We ran PBEsol on ScAlN2 in P3m1 (-4.5% equibiaxial strain in (0001), other strain components zero) and found that its theoretical E_gap is 3.03 eV.

When InGaN2 in P3m1 (using the InAlN2 cell parameters) is calculated with PBEsol, the theoretical E_gap is 0.42 eV. Experiment gives In0.5Ga0.5N (alloy, wurtzite, P63mc) a band gap of 1.75 eV (film, 295 K, optical absorption).

When Föppl-structure LiO (at p = 1.5 GPa) is calculated with r2SCAN+rVV10, the theoretical E_gap is 2.76 eV. In experiments on LiO (P63/mmc) at ambient pressure, the optical gap is 3.0 eV (powder, 295 K, UV/Vis diffuse reflectance).

When La4P3Te in Pm-3m is calculated with PBEsol, the theoretical E_gap is 0.00 eV.

When InAl2P2As in P3m1 is calculated with HSEsol, the theoretical E_gap is 1.31 eV.

When cubic SrF2 in Fm-3m is calculated with PBE, the theoretical E_gap is 6.76 eV.

When zinc-blende BP is calculated with GLLB-SC, the theoretical E_gap is 1.81 eV. Experimentally, BP (F-43m) has a band gap of 2.0 eV (zinc blende).

When zinc-blende ZnSe in F-43m (-0.8% uniaxial strain along [001]) is calculated with LDA, the theoretical E_gap is 1.09 eV. Experimentally, unstrained ZnSe (zincblende, F-43m) has a band gap of 2.82 eV (0 K).

We ran revPBE on delafossite CuAlO2 in R-3m and found that its theoretical E_gap is 1.96 eV.

We ran LDA on ZrPd2 in I4/mmm and found that its theoretical E_gap is 0.00 eV.

When delafossite CuGaO2 (at p = 20 GPa) is calculated with HSEsol, the theoretical E_gap is 2.91 eV. As measured, CuGaO2 (R-3m) at ambient pressure has a band gap of 2.55 eV (powder, optical absorption).

We ran HSE06@PBE on In2AlN3 in P3m1 and found that its theoretical E_gap is 1.32 eV.

We ran GW (G0W0@PBE) on Li2SiN2 in I4/mmm and found that its theoretical E_gap is 2.22 eV.

When TaW2Mo in F-43m is calculated with r2SCAN, the theoretical E_gap is 0.00 eV.

We ran HSE06@PBE on SrZn2As2 in P-3m1 and found that its theoretical E_gap is 1.09 eV.

When Cs2AgBiBr6 double perovskite is calculated with MS2, the theoretical E_gap is 1.40 eV. When it is measured, the band gap is 1.9 eV (double perovskite).